Computed values

A15 Nb3Sn (space group Pm-3n) by r²SCAN+rVV10 => volume 18.5 Å³/atom [observed: volume = 18.64 Å³/atom (diffraction)]
tetragonal PtS by PET-MAD (a learned potential that was trained on r²SCAN), at its own relaxed structure and not DFT's => volume 18.6 Å³/atom [observed: volume = 18.36 Å³/atom (diffraction)]